formula & space group & system & theory & cell volume per atom [Å^3/atom] & expt. \\
\hline
Cu5GaSi2Se8 & P1 & - & r2SCANh & 21.0 & - \\
orthorhombic PrHg3Te & Cmcm & - & r2SCAN & 28.1 & - \\
BaTh4(AsO4)6 & C2 & - & r2SCAN & 15.0 & - \\
cubic Mg26BeO27 & Fm-3m & - & r2SCAN+rVV10 & 9.1 & - \\
rhombohedral Cs2La2S3 & R-3m & - & rev-vdW-DF2 & 36.1 & - \\
rhombohedral CaLaPTe & R3m & - & HSE06+D3 & 28.3 & - \\
orthorhombic cobalt monophosphide (CoP) & Pnma & - & r2SCAN & 11.3 & volume 11.66 Å³/atom (diffraction) \\
Zr16Si4C5N15 & P3m1 & - & r2SCAN & 11.8 & - \\
monoclinic LuMnSi2 & C2/m & - & r2SCAN & 16.6 & - \\
CsYTe4 & P4/nmm & - & r2SCAN+rVV10 & 35.5 & - \\
rhombohedral Sr2P & R-3m & - & r2SCAN & 41.6 & - \\
monoclinic Bi2GaTiVO9 & Cm & - & r2SCAN+rVV10 & 12.2 & - \\
monoclinic Na7Mg8CdOF23 & Pm & - & r2SCAN+rVV10 & 11.0 & - \\
hexagonal ordered In0.5Ga0.5Te & P6_3mc & - & HSE06 & 35.8 & - \\
Pt3Si & C2/m & - & PBEsol & 14.6 & - \\
rhombohedral Pd7Sc2Nb12Mo8Se8S32 & R3m & spin-paired calculation & r2SCAN & 18.7 & - \\